First-principles data

| formula | symmetry | theory | volume per atom [Å³/atom] | expt. |
|---|---|---|---|---|
| Cs$_{2}$Mn$_{3}$S$_{4}$ | Ibam, #72 | HSE06 | 27.5 | volume = 26.86 Å³/atom (diffraction) |
| K$_{5}$As$_{4}$ | C2/m, #12 | r2SCAN+rVV10 | 31.4 | - |